Calculated properties

[PBE] HoFeAl (Amm2): E_form = -0.31 eV/atom
[r2SCAN+rVV10] Lu2CoZrO6 (Fm-3m): DOS within ~0.2 eV of EF = 0.428 states/eV per atom, spin polarization around the Fermi energy = -97.16 %, largest atomic spin magnetic moment = 2.558 μB
[PBE+D3(BJ)] SnSSe (Cm), biaxially strained by -2.4% in the (100) plane: lattice parameter a = 13.84 Å, b lattice parameter = 3.668 Å, cell length c = 8.544 Å, density = 5.406 g/cm^3, ⟨dNN⟩ = 2.617 Å, smallest first-neighbour distance of tin = 2.566 Å
[PBEsol] HfPbSi4N8 (Pm) (remark: doubtful): hole effective mass (harmonic mean over directions) = 1.444 m0
[PBEsol] Ba3HfZr2O9 (P4/mmm): computed direct gap Eg,dir = 3.406 eV
[rVV10] GeSc4Te7 (P-3m1): density = 5.231 g/cm^3, ⟨dNN⟩ = 2.921 Å, lattice parameter a = 4.189 Å, cell length c = 23.93 Å, avg. NN distance at the Sc site (6 neighbors) = 2.976 Å
[r2SCAN] CoPtCu (P3m1): magnetic moment = 0.73 μB per atom
[PBEsol] Zn6SeTe5 (P3m1): atomic volume = 27.0 A^3/atom
[MACE-MPA-0 (machine-learned potential)] SnSi4C2Ge3 (Cm), biaxially strained by +1% in the (001) plane: atomic volume = 17.9 A^3/atom
[LDA+U] Li2TiWO6 (R3) (remark: doubtful): CBM effective mass = 1.37 m0
[PET-OMat-S (machine-learned potential)] Al2NP (P3m1), [0001], [1-100] shear strain component = +2.25%: lowest q = 0 optical phonon frequency ν_opt (minus sign if imaginary) = 146.1 cm^-1
[PET-OMAD-S (machine-learned potential)] SiC (Amm2), +3% biaxial strain in the (001) plane: total energy per atom referenced to zero strain = 20.23 meV atom⁻¹, average in-plane stress (σxx + σyy)/2 (tensile > 0) = 9.562 GPa
[MACE-MPA-0+D3(BJ) (machine-learned potential)] GeSiN2 (P3m1): stiffness matrix element C11 = 255.0 GPa, stiffness matrix element C12 = 87.97 GPa, stiffness matrix element C13 = 18.16 GPa, stiffness matrix element C33 = 65.30 GPa, stiffness matrix element C44 = -7.09 GPa
[WC] BaSrHfTiO6 (Pmmm): computed direct gap Eg,dir = 2.497 eV
[PBEsol] TiSi2O6 (C222), uniaxial [100] strain of +2%, laterally clamped (remark: doubtful): total energy per atom referenced to zero strain = 3.176 meV atom⁻¹
[MACE-MPA-0 (machine-learned potential)] Ca2SnTiO6 (P4/mmm): E_form = -2.72 eV/atom
[PBEsol] zinc(II) selenide (ZnSe) (P42/mnm): atomic volume = 23.6 A^3/atom [expt.: ZnSe (F-43m): volume = 22.55 Å³/atom (diffraction)]
[PBEsol] PdAuSn8 (C222): bulk modulus K = 58 GPa
[PBE] BaCu2O2 (I41/amd): atomic volume = 17.0 A^3/atom [expt.: volume = 16.48 Å³/atom (diffraction)]
[SevenNet-0 (machine-learned potential)] LiBiZr2O6 (R3): GH = 43.52 GPa, polycrystalline Young's modulus (Hill) = 111.9 GPa, stiffness matrix element C11 = 160.7 GPa, stiffness matrix element C12 = 64.54 GPa, stiffness matrix element C13 = 49.97 GPa, stiffness matrix element C33 = 138.0 GPa
[LDA] Re2S3Te (P3m1): DOS within ~0.2 eV of EF = 0.808 states/eV per atom, largest atomic spin magnetic moment = 0.000 μB
[WC] ScCu6Al6 (Immm): DOS within ~0.4 eV of EF = 0.300 states/eV per atom
[r2SCAN] TlPbI3 (Cmcm), +4.5% shear strain between [001] and [100] (remark: without LO-TO splitting): highest Γ-point phonon frequency = 105 cm^-1
[PBEsol] TaNb5As6 (P-6m2): atomic volume = 17.1 A^3/atom
[PBEsol] half-Heusler magnesium silver antimonide, biaxially strained by -1.2% in the (001) plane: DOS within ~0.2 eV of EF = 0.161 states/eV per atom, mean carrier speed at the Fermi energy = 7.102 10⁵ m/s, total energy per atom referenced to zero strain = 1.329 meV atom⁻¹, average in-plane stress (σxx + σyy)/2 (tensile > 0) = -0.746 GPa
[PBE] wurtzite InAs (P63mc): density = 5.316 g/cm^3, ⟨dNN⟩ = 2.678 Å, lattice parameter a = 4.368 Å, cell length c = 7.175 Å, avg. NN distance at the As site (4 neighbors) = 2.680 Å [expt.: a = 4.274 Å (wurtzite); InAs (F-43m): density = 5.66 g/cm³ (300 K)]
[SevenNet-0 (machine-learned potential)] K2AuInI6 (P4/mmm): atomic volume = 42.1 A^3/atom
[PBEsol] MoRu (P4/mmm), constrained to the MoCu lattice: lowest q = 0 optical phonon frequency ν_opt (minus sign if imaginary) = 168.9 cm^-1
[PBEsol] In3GaSb4 (Pmm2): Debye temperature (elastic) = 202.4 K
[PBE+D3(BJ)] VSnTe4 (P3m1), no spin: DOS within ~0.4 eV of EF = 0.931 states/eV per atom, ΔE with respect to the FM-initialized state = 220.2 meV per V atom
[PBEsol] IrCoNi2Si4 (Pm), biaxially strained by +1.5% in the (001) plane: atomic volume = 12.6 A^3/atom
[LDA] Mo4GaSe8 (F-43m), biaxially strained by -1.6% in the (001) plane (remark: doubtful: the smearing may have much effect on the result): largest atomic spin magnetic moment = 0.000 μB